{"compound": "Pt8Nb(001) surface", "space_group": "#139", "system": "film 5.9 angstroms in thickness", "method": "SevenNet-l3i5 (machine-learned potential)", "surface energy γ [J m-2]": 1.7}
{"compound": "In2CoZrHf5", "space_group": "#38", "method": "BEEF-vdW", "near-Fermi-level density of states (DOS, window half-width ≈ 0.4 eV) [states/eV per atom]": 1.041, "formation energy referenced to the P-62m phases of Zr6CoIn2 and Hf6CoIn2 [meV atom⁻¹]": 8.546}
{"compound": "ordered Sr0.5Ca0.5Ge2O5", "space_group": "#1", "method": "MACE-MPA-0 (machine-learned potential)", "mean atomic volume [Å3/atom]": 12}
{"compound": "SrZn2F6", "space_group": "C2/m", "method": "DFT-PBEsol", "Debye characteristic temperature from elastic data [K]": 317.1}
{"compound": "HgRbF2Br(110) surface", "space_group": "#11", "system": "film 3.9 angstroms in thickness", "method": "DFT-r2SCAN", "EA [eV]": 3.7}
{"compound": "SnInSb(11-20) surface", "space_group": "#160", "system": "film 6.3 angstroms in thickness", "method": "DFT-HSE06", "calculated electronic band gap [eV]": 0.0}
{"compound": "Cu9Ag", "space_group": "#65", "system": "neutral Ag vacancy defect, supercell of 50 atoms", "method": "DFT-PBEsol", "near-Fermi-level density of states (DOS, window half-width ≈ 0.4 eV) [states/eV per atom]": 0.291}
{"compound": "rhombohedral double perovskite TaBiBa2O6", "system": "neutral Ta on the Bi site, supercell of 40 atoms", "method": "DFT-PBEsol", "calculated widest band gap in the vicinity of the Fermi level [eV]": 2.080, "calculated occupied-unoccupied gap [eV]": 0.000, "lab value": "TaBiBa2O6 (R-3): band gap 3.2 eV (film, 40 nm, optical absorption)"}
{"compound": "TaBa2S2Se2(100) surface", "space_group": "#139", "system": "film 4.8 angstroms in thickness", "method": "rev-vdW-DF2", "remark": "doubtful: it includes the strain energy of another functional's geometry", "surface energy γ [J m-2]": 0.6}
{"compound": "WV4Zr", "space_group": "#216", "system": "neutral W vacancy defect, supercell of 24 atoms", "method": "DFT-PBEsol", "near-Fermi-level density of states (DOS, window half-width ≈ 0.4 eV) [states/eV per atom]": 1.294}
{"compound": "Ta2Si", "space_group": "I4/mcm", "system": "Li substituting for Si, 1 in 8", "method": "HISS", "near-Fermi-level density of states (DOS, window half-width ≈ 0.4 eV) [states/eV per atom]": 0.411}
{"compound": "beta-tungsten monoboride", "space_group": "#63", "system": "Zr replacing W, substituted fraction x = 1/14", "method": "r²SCAN+SOC", "remark": "doubtful: it includes the strain energy of another functional's geometry", "ΔE_sub [eV]": -1.1}
{"compound": "CaF2", "space_group": "Fm-3m", "method": "WC", "calculated widest band gap in the vicinity of the Fermi level [eV]": 7.183, "calculated occupied-unoccupied gap [eV]": 7.183, "lab value": "band gap 12.0 eV (298 K)"}
{"compound": "AgLuTe2(10-10) surface", "space_group": "#164", "system": "film 11.1 angstroms in thickness", "method": "r²SCAN+SOC", "EA [eV]": 4.2}
{"compound": "ordered Mg0.5Zn0.5Te", "space_group": "#122", "method": "DFT-HSE06", "calculated smallest valence-to-conduction band gap at the same k-point [eV]": 2.696}
{"compound": "G-phase Al16Co7Ti6", "method": "rMS-RPBEl", "remark": "doubtful: it includes the strain energy of another functional's geometry", "formation energy per atom [eV per atom]": -0.5}
{"compound": "AuAg3Se2(10-10) surface", "space_group": "#155", "system": "film 4.2 angstroms in thickness", "method": "DFT-HSE06", "remark": "doubtful: it includes the strain energy of another functional's geometry", "surface energy γ [J m-2]": 0.1}
{"compound": "Cs4TlCl5", "space_group": "I4", "system": "(110) surface, 7.6 Å film", "method": "DFT-HSE06", "EA [eV]": 0.7}
{"compound": "GaCu2Zr", "space_group": "#194", "method": "DFT-r2SCAN", "a-axis lattice constant [angstrom]": 4.165, "c-axis length [angstrom]": 8.051}
{"compound": "zinc silicate (Zn2SiO4)", "space_group": "#122", "system": "Mo replacing Si, substituted fraction x = 1/6", "method": "DFT-HSE06", "remark": "doubtful: two programs disagree under PBEsol", "largest local magnetic moment (spin contribution) [μ_B]": 1.140}
{"compound": "potassium difluorophosphate (KPO2F2)", "space_group": "#62", "system": "Si replacing P, substituted fraction x = 1/4", "method": "PBE0", "calculated widest band gap in the vicinity of the Fermi level [eV]": 4.102, "calculated occupied-unoccupied gap [eV]": 3.483, "total spin moment ms of the cell [μ_B]": 1, "largest local magnetic moment (spin contribution) [μ_B]": 0.420}
{"compound": "TaCo2P2", "space_group": "P-3m1", "system": "Te substituting for P, 1 in 12", "method": "DFT-HSE06", "ΔE_sub [eV]": 3.3}
{"compound": "LaMg2", "space_group": "#194", "system": "neutral La on the Mg site (site 2 of 2), lanthanum-rich, 36 atoms/cell", "method": "DFT-r2SCAN", "formation energy E_f [eV]": 0.3}
{"compound": "RbHg2InTe4", "space_group": "I222", "system": "(010) surface, 4.4 Å film", "method": "HISS+SOC", "calculated electronic band gap [eV]": 2.9}